First-principles data

Compound	Space group	Case	Functional	Remark	Result	experiment
SnSi3C2Ge2	P3m1	-	DFT (PBE)	-	frequency of the lowest Γ-point optical mode (negative values denote imaginary frequencies) 61.88 cm^-1	-
NiSi	-	(001) film, about 14 Å thick, with Pd for the outermost Ni	DFT-LDA	-	density of states within about 0.2 eV of the Fermi energy 0.335 states/eV per atom	-
HfSiC2	R3m	(11-20) surface, 8.2 Å film	DFT (PBE)	doubtful: it includes the strain energy of another functional's geometry	surface energy 1.5 J/m^2	-
tetragonal AISe	P4/nmm	-	PET-MAD-S 1.6 (machine-learned potential)	-	cell volume per atom 23 Å^3/atom	AgInSe2 (I-42d): volume = 27.27 Å³/atom (diffraction)
hexagonal CaFCl	P6<sub>3</sub>/mmc	(11-20) facet, t<sub>film</sub> = 7.9 Å	DFT (PBE)	-	EA 1.7 eV	-
monoclinic InScAl<sub>2</sub>O<sub>6</sub>	Cm	-	SevenNet-0 (machine-learned potential)	-	cell volume per atom 12 Å^3/atom	-
B2 CoTi	Pm-3m	(110) facet, t<sub>film</sub> = 16.9 Å	r2SCAN meta-GGA	doubtful: it includes the strain energy of another functional's geometry	surface energy 2.3 J/m^2	-
InGa3Se2S2	P3m1	P substituting for Se (site 1 of 2), 1 in 8	DFT (PBE)	doubtful: the moment doesn't fit the electron count, so bands are partly filled on this k-mesh	total magnetization of the cell 0.515 μB; largest local spin magnetic moment μ<sub>spin</sub> 0.044 μB	-
Na2ThF6 (10-10)	P-62m, No. 189	15.6 Å film	r2SCAN meta-GGA	-	average nearest-neighbour interatomic distance 2.253 angstrom; z<sub>max</sub> − z<sub>min</sub> of the slab's atomic positions 13.90 angstrom; shortest interatomic distance d<sub>min</sub> 2.185 angstrom	-
chalcopyrite silver gallium disulfide	-	(110) facet, t<sub>film</sub> = 10.0 Å	rev-vdW-DF2	doubtful: it includes the strain energy of another functional's geometry	surface energy 0.5 J/m^2	-
chalcopyrite In<sub>0.5</sub>Ga<sub>0.5</sub>P	-	(110) facet, t<sub>film</sub> = 6.0 Å	DFT (PBEsol)	-	EA 4.8 eV	-
InGaSSe	Pm	-	PBE+D3(BJ)	-	heat of formation -0.6 eV/atom	-
hexagonal ReFeAs	P-62m	Sn<sub>As</sub> (3-fold site), substituted fraction x = 1/9	r2SCAN meta-GGA	-	density of states within about 0.4 eV of the Fermi energy 0.767 states/eV per atom; spin polarisation in the vicinity of the Fermi level -17.26 %; total magnetization of the cell 9.854 μB; largest local spin magnetic moment μ<sub>spin</sub> 1.749 μB	-
monoclinic ordered GeS<sub>0.5</sub>Te<sub>0.5</sub>	Cm	V<sub>Ge</sub><sup>×</sup> (site 1 of 2), 36-atom simulation cell, with respect to the elemental phases	DFT (PBE)	doubtful: it includes the strain energy of another functional's geometry	energy of formation 0.3 eV	-
rock-salt rubidium fluoride	Fm-3m	V<sub>F</sub><sup>×</sup>, 32-atom host supercell, Rb-rich regime	r²SCAN+rVV10	doubtful: it includes the strain energy of another functional's geometry	energy of formation 0.5 eV	-
tetragonal Ba<sub>2</sub>HfZrO<sub>6</sub>	P4/mmm	-	HSE06@PBE	-	theoretical max. energy gap near E<sub>F</sub> 5.107 eV; theoretical ε(lowest unoccupied) − ε(highest occupied) 5.107 eV	-
rhombohedral elemental bismuth	R-3m	-	r²SCAN+D3(BJ)	doubtful	density of states within about 0.4 eV of the Fermi energy 0.174 states/eV per atom	-
trigonal Sr<sub>3</sub>Si<sub>6</sub>N<sub>2</sub>O<sub>12</sub>	P-3	-	MACE-MPA-0+D3(BJ) (machine-learned potential)	-	Voigt–Reuss–Hill shear modulus 40.14 GPa; E<sub>Hill</sub> 101.8 GPa; second-order elastic constant C<sub>11</sub> 163.7 GPa; second-order elastic constant C<sub>12</sub> 64.44 GPa; second-order elastic constant C<sub>13</sub> 31.58 GPa; second-order elastic constant C<sub>33</sub> 104.8 GPa	-
rhombohedral GaBAs<sub>2</sub>	R3m	(11-20) facet, t<sub>film</sub> = 14.9 Å	PBE+D3(BJ)	doubtful: it includes the strain energy of another functional's geometry	surface energy 0.7 J/m^2	-
cubic Si<sub>4</sub>Ge<sub>3</sub>C	P-43m	V<sub>Ge</sub><sup>×</sup>, calculated in a cell of 32 atoms	DFT (PBEsol)	-	density of states within about 0.4 eV of the Fermi energy 0.244 states/eV per atom	-
orthorhombic Hf<sub>2</sub>TeSO<sub>10</sub>	Pmc2<sub>1</sub>	-	HSE06@PBE	-	theoretical band gap 3.4 eV	-
Cr3MnGaAl	P4mm	-	PET-OMat-S (machine-learned potential)	-	cell volume per atom 12 Å^3/atom	-
SnPt<sub>2</sub>S<sub>6</sub>	-	Se<sub>S</sub> (next to 1 Pt and 2 Sn) in a sheet, substituted fraction x = 1/18	r2SCAN meta-GGA	doubtful	IP 6.3 eV	-
AgCuAl2	P-6m2	(11-20) surface, 5.7 Å film	DFT (PBE)	doubtful	density of states within about 0.2 eV of the Fermi energy 0.356 states/eV per atom	-